{"compound": "InGa5Al2N2P6", "space_group": "Cm, No. 8", "method": "PET-OMAD-S (machine-learned potential)", "isotropic aggregate V_P [km/s]": 5.923, "aggregate shear-wave velocity V_S [km/s]": 3.188, "θ_D^el [K]": 400.5}
{"compound": "U2Ni12P7", "space_group": "P-6, No. 174", "system": "U-site Hf (18-fold site), substitution level 1/4", "method": "HSE06 hybrid DFT", "density of states N(E) averaged over approximately E_F ± 0.4 eV [states/eV per atom]": 0.361, "spin polarization P close to the Fermi level [%]": -3.54, "total spin magnetic moment of the cell [μB]": 8.287, "highest spin moment of any atom [μB]": 2.077}
{"compound": "Zr3Fe", "space_group": "Cmcm, No. 63", "system": "(100) facet, 8.1 Å thick layer", "method": "DFT (PBEsol)", "magnetic moment per atom [μB/atom]": 0.13}
{"compound": "HfFePtAl", "space_group": "F-43m, No. 216", "system": "Al-site In, substitution level 1/8", "method": "vdW-DF2", "density of states N(E) averaged over approximately E_F ± 0.4 eV [states/eV per atom]": 0.475, "spin polarization P close to the Fermi level [%]": 52.74, "total spin magnetic moment of the cell [μB]": 7.941, "highest spin moment of any atom [μB]": 1.146}
{"compound": "In2NAs", "space_group": "Pmc21, No. 26", "system": "(110) facet, 6.7 Å thick layer", "method": "BEEF-vdW", "electron affinity (EA) [eV]": 4.52}
{"compound": "CuSiO3 (copper metasilicate)", "space_group": "Pmma, No. 51", "system": "Cu-site Mo, substitution level 1/6", "method": "HSE06 hybrid DFT", "remark": "not the ground state; doubtful", "calculated largest E_g near the Fermi energy [eV]": 1.686, "experimental value": "undoped CuSiO3 (dehydrated dioptase, R-3): band gap 3.52 eV (powder, 300 K, UV-VIS reflectance)"}
{"compound": "Pd6Sb2P", "space_group": "P-62m, No. 189", "method": "SCAN+rVV10", "remark": "doubtful: it includes the strain energy of another functional's geometry", "formation energy [eV atom⁻¹]": -0.44}
{"compound": "perovskite CaNbO3", "system": "(001) facet, 5.5 Å thick layer", "method": "mBEEF", "density of states N(E) averaged over approximately E_F ± 0.2 eV [states/eV per atom]": 0.379}